Computed values

## ScAlCO (R-3m)
a learned potential, Reuss's bound at 300 K, on a structure that the potential relaxed and DFT didn't results
Reuss-averaged bulk modulus B_R at 300 K (ML potential): 181.0 GPa

## FeV2O6 (C2/c)
PBEsol+DMFT at 600 K, paramagnetic results
largest DMFT instantaneous local moment m_inst along the spin quantisation axis: 3.83 μB
largest long-lived local moment along one axis in paramagnetic DMFT: 3.79 μB
DMFT band gap in the paramagnetic phase: 0.89 eV

## BaSiN2 (Cmce)
DFT-HSE06 results
computed minimum direct energy gap: 4.28 eV
bandgap calculated with spin–orbit coupling (SOC): 4.12 eV
lab value: band gap 4.1 eV (powder, diffuse reflectance), optical gap 4.1 eV (roughly, at an unstated temperature)

## Bi2SeS2 (R-3m)
r²SCAN+rVV10 results
crystal density: 6.86 g cm⁻³
E_compound − E_competing phases: 42 meV/atom
E_coh: 3.20 eV/atom